| Compound | Space group | Case | Functional | Remark | Result | experimental value |
|---|---|---|---|---|---|---|
| Ag1 Ca1 Mg1 Si2 | I-4m2 | - | MACE-MPA-0 (machine-learned potential) | - | elastic constant C44 36.53 GPa; Poisson's ratio (Hill average) 0.261; longitudinal speed of sound in a polycrystal 5.437 km/s; transverse speed of sound in a polycrystal 3.091 km/s; elastic Debye temperature 376.6 K | - |
| As2 Ba1 O8 Ti1 | C2/m | - | G0W0+BSE | - | binding energy of the lowest direct exciton 1.196 eV; refractive index at 589 nm with excitons 1.859 | - |
| L12 Pt3In | Pm-3m | - | rev-vdW-DF2 | - | volume 16.3 Å³ per atom | volume 15.86 Å³/atom (diffraction) |
| dibarium stannate | Fmmm | using the Sr2SnO4 cell parameters | PBE0 | - | theoretical band gap 5.86 eV | - |
| Br2 Cl4 Cs2 Te1 | I4/mmm | - | HISS | - | electron effective mass 0.59 electron masses | - |
| Co1 Sb1 V1 | F-43m | at 2.5 gigapascals | MS-PBEl | - | theoretical band gap 0.00 eV | - |
| As1 Au1 Sn1 | P3m1 | - | PBEsol | - | volume 21.4 Å³ per atom | - |
| cobalt monosilicide | Pnma | +1% axial strain in the [010] direction | SevenNet-0 (machine-learned potential) | - | lowest optical phonon at the zone centre (negative if imaginary) 124.0 cm⁻¹ | - |
| ordered Cd0.5Hg0.5Se | I-42d | - | r2SCAN | - | lattice constant a 6.154 Å; lattice constant c 12.33 Å; density 6.698 g/cm³; mean distance to the nearest neighbour 2.661 Å; mean distance from Se to its 4 nearest neighbours 2.667 Å | - |
| galena (PbS) | Fm-3m | - | LDA | - | volume 25.0 Å³ per atom | volume 25.86 Å³/atom (120 K, diffraction) |
| Au1 O4 Sb1 | C2/c | - | LDA | - | formation energy -0.95 eV per atom | - |
| Ga2 Ni1 V1 | P4/mmm | - | r2SCAN | - | volume 12.8 Å³ per atom | - |
| Be1 Mg1 Se2 | I-42d | - | PET-OMAD-S (machine-learned potential) | - | bulk modulus 59 GPa | - |
| TaNb3N4O4 | Cm | - | MACE-MPA-0 (machine-learned potential) | without LO-TO splitting | highest zone-center phonon 881 cm⁻¹ | - |
| Bi2 Sr2 Zn1 | Cmc21 | - | PET-OMat-S (machine-learned potential) | - | volume 34.9 Å³ per atom | - |
| CsAuZrF6 | C2 | on the lattice of CsInZrF6 | r2SCAN | without LO-TO splitting | highest zone-center phonon 572 cm⁻¹ | - |
| Na1 Rh1 S2 | P-3m1 | +2% strain along the [11-20] axis, no transverse cell relaxation | r2SCAN+D3(BJ)-ATM | - | static dielectric constant 12.0 | - |
| In1 Ir2 Y2 | Immm | - | vdW-DF2 | - | volume 23.4 Å³ per atom | - |
| In1 Ti3 | Pm-3n | - | r2SCAN | - | electron-phonon coupling constant λ 0.593; electrons' mean free path at 300 K 2.071 nm | - |
| S4 Se2 Te1 Zn7 | Cm | - | optB88-vdW | doubtful: it includes the strain energy of another functional's geometry | formation energy -0.82 eV per atom | - |
| Co2 Nb1 Zr2 | Immm | - | PBEsol | - | density of states within about 0.2 eV of the Fermi level 0.913 states/eV per atom; shear modulus (Hill average) 44.58 GPa; Young's modulus (Hill average) 122.8 GPa; Poisson's ratio (Hill average) 0.377; longitudinal speed of sound in a polycrystal 5.329 km/s; transverse speed of sound in a polycrystal 2.369 km/s | - |
| O6 Rb4 S1 Se1 | P3m1 | - | r2SCAN | - | static dielectric constant 7.3 | - |
| Ag1 H6 K1 Rb1 Rh1 | P3m1 | - | PET-OMAD-S (machine-learned potential) | without LO-TO splitting | highest zone-center phonon 1831 cm⁻¹ | - |
| Ag1 C2 Rb1 | P4/mmm | - | r2SCAN+D3(BJ) | - | static dielectric constant 5.7 | - |